Q: What does HSE06 give for Sr3MgPbSn (space group Pmc21)?
A: The V/N is 34.4 Å³/atom.

Q: What does r2SCAN give for RbMn2AsTe (space group I4mm)?
A: The V/N is 27.9 Å³/atom.

Q: What does r²SCAN+rVV10 give for NaLi2AlF6 (space group I41/acd)?
A: The V/N is 10.5 Å³/atom.

Q: What does r²SCAN+rVV10 give for hexagonal Ta3MnS6 (space group P6322)?
A: The V/N is 18.0 Å³/atom.

Q: What does r2SCAN give for trigonal Th3O4NH (space group P3m1)?
A: The V/N is 14.7 Å³/atom.

Task: estimate the r2SCAN result for TmMg3 (space group P63/mmc).
Answer: V/N 24.3 Å³/atom

Task: estimate the r2SCAN result for rhombohedral Co4Si3B (space group R3).
Answer: V/N 10.0 Å³/atom

Q: What does r2SCAN give for cubic Ir7Mg4As6 (space group Im-3m)?
A: The V/N is 15.7 Å³/atom.
As measured, Ir7Mg4As6 (Im-3m) has a volume of 15.53 Å³/atom (diffraction).

Q: What does r2SCAN give for orthorhombic SnPtY (space group Pnma)?
A: The V/N is 21.8 Å³/atom.

Task: estimate the r2SCAN result for orthorhombic TaLi2SbO6 (space group Pnn2).
Answer: V/N 11.1 Å³/atom

Task: estimate the r2SCAN result for Rb4Pb3P4S15 (space group P1).
Answer: V/N 28.5 Å³/atom

Task: estimate the r²SCAN+U result for monoclinic Tc2Ti2Ba3O11 (space group Pm).
Answer: V/N 12.6 Å³/atom

Q: What does r2SCAN give for tetragonal Ga4Au3IrGd2 (space group P-4m2)?
A: The V/N is 19.1 Å³/atom.

Task: estimate the r2SCAN result for Heusler SnNi2Sc (space group Fm-3m).
Answer: V/N 15.0 Å³/atom
In the lab, SnNi2Sc (Fm-3m) shows a volume of 15.10 Å³/atom (diffraction).

Task: estimate the r²SCAN+rVV10 result for distorted antiperovskite Ca3AsN.
Answer: V/N 21.1 Å³/atom
In the lab, it shows a volume of 21.54 Å³/atom (diffraction).

Q: What does HSEsol give for trigonal BaGa2GeSe6 (BGGSe) (space group P3) (non-spin-polarized)?
A: The V/N is 26.2 Å³/atom.